Computed values

crystal  symmetry  case  functional  remark  result  experiment
β-moly disilicide  -  [1-100]–[0001] shear strain: +3.6%  DFT-PBEsol  without LO-TO splitting  highest optical phonon frequency at Γ 418 1/cm  unstrained MoSi2 (I4/mmm): highest zone-centre phonon = 440 cm⁻¹ (Raman scattering)
MoVIr2  P4/mmm  -  DFT-PBEsol  -  lowest optical-branch frequency at the BZ center (negative for an imaginary mode) 93.93 1/cm; ρ_ab (phonon-limited, 300 K) 14.32 μΩ·cm; c-axis ρ_e-ph at 300 K 20.13 μΩ·cm; electron-phonon coupling strength λ 0.768; electron mean free path at 300 K 4.878 nm  -
ScPt2Ga  P63/mmc  -  HSEsol  -  lowest optical-branch frequency at the BZ center (negative for an imaginary mode) 61.29 1/cm  -
NbRu2Mn  Fm-3m  -  DFT-HSE06  -  near-E_F spin polarization 57.82 %; maximum site-projected spin moment 4.185 μ_B  -
Ta4Re  R-3m  -  DFT-HSE06  -  atomic volume 17 A^3/atom  -
HgMg3STe3  Amm2  -  vdW-DF2  -  calculated direct gap E_g,dir 0.344 eV  -
TiNb2Mn3  P4/mmm  -1% axial strain in the [100] direction  DFT-r2SCAN  -  net magnetic moment μ 0.1 μB per atom  -
TaTi2AlB  P4/mmm  -  DFT-r2SCAN  -  formation energy from the elements -0.4 eV per atom  -
ordered Ga0.75Al0.25As0.5Sb0.5  R3m  -2% axial strain in the [1-100] direction  DFT-r2SCAN  without LO-TO splitting  highest optical phonon frequency at Γ 365 1/cm  -
Sr6ZrO8  Fm-3m  +1.5% axial strain in the [111] direction  vdW-DF3-opt2  -  atomic volume 17 A^3/atom  -
ordered MgSnP1.5As0.5  C2  +2.25% biaxial strain in (001), no Poisson relaxation  DFT-PBEsol  -  calculated energy gap 0.8 eV  -
MoGaB4  P6/mmm  -  MACE-MPA-0 (machine-learned potential)  -  formation energy from the elements 0.0 eV per atom  -
ScIr2CuB2  Cmmm  -  PET-OMat-S (machine-learned potential)  without LO-TO splitting  highest optical phonon frequency at Γ 628 1/cm  -
beryllium telluride  P42/mnm  -  MS-B86bl  -  atomic volume 24 A^3/atom  -
NiAs-type magnesium selenide  -  +3% biaxial strain in (0001), no Poisson relaxation  WC  -  calculated direct gap E_g,dir 1.895 eV  unstrained MgSe (zinc blende, F-43m): band gap = 4.05 eV (300 K)
Hf2SnS4Se2  P-3m1  [0001]–[1-100] shear strain: +5.4%  r²SCAN+D3(BJ)  without LO-TO splitting  highest optical phonon frequency at Γ 325 1/cm  -
zinc metavanadate  C2  +1.5% biaxial strain in (100), no Poisson relaxation  DFT-PBEsol  -  total (electronic + ionic) dielectric constant 13  unstrained ZnV2O6 (C2/m): static permittivity = 14.6 (polycrystal, microwave dielectric measurement)
NaNbSe3  R-3  -  SevenNet-0+D3(BJ) (machine-learned potential)  -  atomic volume 25 A^3/atom  -
ScAgF4  P4/mmm  -  DFT-PBEsol  -  atomic volume 13 A^3/atom  -
HgB2C8N8  P-3m1  -  r²SCAN+D3(BJ)  -  lowest optical-branch frequency at the BZ center (negative for an imaginary mode) 16.66 1/cm  -
magnesium boronitride  P4/mmm  +2% axial strain in the [001] direction  DFT-PBEsol  -  lowest optical-branch frequency at the BZ center (negative for an imaginary mode) 153.2 1/cm  -
metallic rhodium  R-3m  -  DFT-HSE06  -  atomic volume 14 A^3/atom  Rh (Fm-3m): volume = 13.75 Å³/atom (diffraction)
V2CAl  R-3m  on the lattice of V2CSn  DFT-r2SCAN  -  (ρλ)_ab 10.08 10⁻¹⁶ Ω m²; ρλ product along [001] 11.66 10⁻¹⁶ Ω m²  -
NiAlF6  C2/m  -  DFT-HSE06  doubtful: it includes the strain energy of another functional's geometry  formation energy from the elements -2.7 eV per atom  -